tetragonal Ag2AlBO4 (space group I-4, #82) was studied in PBEsol, where its ΔE_f equals -1.70 eV atom⁻¹.
Within PBE0, rhombohedral As4Ga5Sb (space group R3m, #160) (at 3 GPa) is found to have a calculated minimum vertical band gap of 1.323 eV.
Within r²SCAN, tetragonal AlBTe4Zn (space group I-4, #82) is found to have a ΔE_f of -0.25 eV atom⁻¹.
orthorhombic GaN6Sc5 (space group Pmmm, #47) was studied in TASK, where its hole conductivity effective mass (directional harmonic mean) equals 0.398 m_e.
Within HISS+SOC, BaMg2AgZn (space group I4mm) is found to have a D(E) averaged from about 0.2 eV below to about 0.2 eV above E_F of 0.611 states/eV per atom.
Within Stillinger-Weber (force field), trigonal Cd3SeTe5Zn3 (space group P3m1, #156) (+3% uniaxial strain along [0001], other dimensions held) is found to have a lowest optical-branch frequency at the BZ center (negative for an imaginary mode) of 28.05 cm^-1.
Experimentally, AlK3P2 (P-1) has a volume of 29.67 Å³/atom (diffraction). orthorhombic AlK3P2 (space group Ibam, #72) was studied in r²SCAN, where its V/N equals 28.9 A^3/atom.
SrCaIr2Fe2Sn4 (space group C222) was studied in optB86b-vdW (remark: not the ground state), where its D(E) averaged from about 0.2 eV below to about 0.2 eV above E_F equals 1.081 states/eV per atom, its spin polarization P close to the Fermi level equals -44.56 % and its largest local magnetic moment (spin contribution) equals 2.334 μB.
Within PBEsol, Sc2HfAlC (space group P4/mmm) is found to have a ΔE_f of -0.61 eV atom⁻¹.
tetragonal Ag2Cu2Te4Ti (space group I-42m, #121) (-1.5% biaxial strain in the (001) plane) was studied in PBEsol, where its strain energy equals 2.408 meV atom⁻¹ and its average in-plane stress (tensile positive) equals -1.021 GPa.
orthorhombic BeCd4Te5 (space group Imm2, #44) was studied in r²SCAN, where its calculated E_gap equals 1.44 eV.
Within HISS, hexagonal BaCuGa (space group P-6m2, #187) is found to have a V/N of 27.4 A^3/atom.